Experimentally, ScAg (Pm-3m) has a volume of 19.86 Å³/atom (diffraction). r²SCAN predicts that the Sc-Ag compound ScAg [P4/nmm, No. 129] has a cell volume per atom of 20.4 A^3/atom. PET-MAD-S 1.6 (machine-learned potential) gives CuGa$_{5}$Se$_{8}$ (copper gallium selenide) [P$\bar{4}$2m, No. 111] (-1.2% uniaxial strain along [110]) a cell volume per atom of 23.8 A^3/atom. GGA-PBEsol gives Sr$_{3}$Hf$_{2}$ZrO$_{9}$ (strontium hafnium zirconium oxide) [P4/mmm, No. 123] (-1.5% biaxial strain in the (001) plane) a cell volume per atom of 13.5 A^3/atom. GGA-PBE gives Cu3GaN [Pm-3m] (at 5 GPa) a cell volume per atom of 12.2 A^3/atom. GGA-PBEsol predicts that LuAl$_{3}$C$_{3}$ (lutetium aluminum carbide) [P6$_{3}$/mmc, No. 194] has a cell volume per atom of 12.0 A^3/atom. optB88-vdW gives Mg$_{4}$ZrN$_{4}$ (magnesium zirconium nitride) [P$\bar{4}$3m, No. 215] a cell volume per atom of 13.7 A^3/atom. PET-OMat-S (machine-learned potential) predicts that Ti$_{2}$S$_{3}$O [Amm2, No. 38] has a cell volume per atom of 17.0 A^3/atom. When AlSb (F-43m) is measured, the volume is 28.86 Å³/atom (diffraction). PET-OMAD-S (machine-learned potential) predicts that wurtzite aluminum antimonide [P6$_{3}$mc, No. 186] has a cell volume per atom of 29.1 A^3/atom.